First-principles data

We ran GFN1-xTB (tight binding) on monoclinic CGe7Si8 in C2, monoclinic and found that its hole mass (harmonic mean over directions) is 0.259 m_e, its shear modulus (Hill average) is 44.52 GPa, its Young's modulus (Hill average) is 114.4 GPa, its Poisson's ratio (Hill average) is 0.285 and its Vickers hardness (empirical estimate) is 6.723 GPa.

We ran PET-MAD-S 1.6 (machine-learned potential) on In2Al4N5P in P3m1 and found that its elastic constant C44 is 43.10 GPa, its Poisson's ratio (Hill average) is 0.326, its Vickers hardness (empirical estimate) is 9.074 GPa, its longitudinal speed of sound in a polycrystal is 7.179 km/s, its transverse speed of sound in a polycrystal is 3.646 km/s and its elastic Debye temperature is 511.9 K.

We ran PET-OMat-S (machine-learned potential) on SnSi9 in Imm2 and found that its elastic Debye temperature is 509.8 K.

We ran rev-vdW-DF2 on SnPb2SeTe2 in P3m1 and found that its theoretical smallest direct gap is 0.358 eV.

When orthorhombic BiHf2KO6 in Amm2, orthorhombic is calculated with GGA-PBEsol, the hole mass (harmonic mean over directions) is 1.721 m_e.

We ran MACE-MPA-0 (machine-learned potential) on rhombohedral Hf2N5Nb2Zr in R-3m, rhombohedral and found that its volume is 11.5 Å³ per atom.

We ran GGA-PBE on layered hexagonal aluminum nitride in P63/mmc, hexagonal and found that its lattice constant a is 3.312 Å, its lattice constant c is 4.187 Å, its density is 3.422 g/cm³, its mean distance to the nearest neighbour is 1.912 Å, its shortest distance from N to its first shell of neighbours is 1.912 Å and its longest distance from N to its first shell of neighbours is 2.094 Å. Experimentally, AlN (point group 6mm, P63mc) has a density of 3.26 g/cm³.

When monoclinic O4TaV in P21/c, monoclinic is calculated with GGA-PBEsol, the volume is 10.9 Å³ per atom.

We ran GGA-PBE on tetragonal FeNiPt2 in P4/mmm, tetragonal (+2% uniaxial strain along [001]) and found that its density of states within about 0.2 eV of the Fermi level is 0.770 states/eV per atom, its mean Fermi velocity is 3.718 10⁵ m/s, its spin polarisation near the Fermi level is -53.33 % and its largest spin moment on one atom is 3.126 μB.

When cubic O6Pb2SnTi in Fm-3m, cubic is calculated with GGA-PBEsol, the theoretical smallest direct gap is 2.572 eV.

When trigonal ordered In0.375Al0.625N in P3m1, trigonal is calculated with PET-OMAD-S+D3(BJ) (machine-learned potential), the energy of formation is -0.90 eV per atom.

When CuNi in P-6m2 (at 7.5 GPa) is calculated with GGA-PBE, the lattice constant a is 2.478 Å, the lattice constant c is 4.115 Å, the density is 9.273 g/cm³, the mean distance to the nearest neighbour is 2.478 Å, the shortest distance from Ni to its first shell of neighbours is 2.478 Å and the longest distance from Ni to its first shell of neighbours is 2.506 Å.

We ran r²SCAN on GaAlSb2 in P-4m2 and found that its volume is 29.1 Å³ per atom.

We ran GGA-PBE on orthorhombic AuNiSn8 in C222, orthorhombic and found that its density of states within about 0.2 eV of the Fermi level is 0.387 states/eV per atom.

We ran GGA-PBEsol on hexagonal ordered Ta0.4Nb0.6N in P-6m2, hexagonal (-1.2% biaxial strain in the (0001) plane) and found that its volume is 10.4 Å³ per atom.

When tetragonal GaO6SbSr2 in P4/mbm, tetragonal is calculated with MACE-MPA-0 (machine-learned potential), the volume is 12.7 Å³ per atom.

We ran GGA-PBEsol on orthorhombic MgNi2P in Pnma, orthorhombic (+0.5% uniaxial strain along [001]) and found that its longest distance from Ni to its first shell of neighbours is 2.833 Å and its mean transverse strain is -0.148 %.

When rhombohedral CrO6SiSn in R3, rhombohedral (on the lattice of SnSiMoO6) is calculated with rev-vdW-DF2, the theoretical band gap is 0.00 eV.

When cubic CHgRu3 in Pm-3m, cubic is calculated with GGA-PBE, the energy of formation is 0.38 eV per atom.

We ran r²SCAN on Sn2Ge2SeTe3 in Cm and found that its lattice constant a is 14.39 Å, its lattice constant b is 4.276 Å, its lattice constant c is 7.841 Å, its density is 5.956 g/cm³, its mean distance to the nearest neighbour is 2.828 Å and its β of the conventional cell is 102.5 °.

We ran GGA-PBEsol on rhombohedral Au2Sr3 in R-3, rhombohedral (+3.38% shear strain between [0001] and [11-20]) and found that its theoretical band gap is 0.00 eV.

We ran GGA-PBEsol on monoclinic N4O4Ta3V in Cm, monoclinic and found that its volume is 13.0 Å³ per atom.

We ran rev-vdW-DF2 on monoclinic ordered GeS0.5Se0.5 in P21/m, monoclinic (+1.2% biaxial strain in the (001) plane) and found that its theoretical band gap is 1.08 eV. In the lab, unstrained GeS0.5Se0.5 (alloy, Pnma) shows a band gap of 1.28 eV (optical absorption).

We ran GGA-PBEsol on alpha-cristobalite SiO2 in P41212 (-1.2% uniaxial strain along [100]) and found that its static permittivity is 4.0. Experimentally, unstrained SiO2 (cristobalite, P41212) has a static permittivity of 3.81 (ceramic, microwave frequency).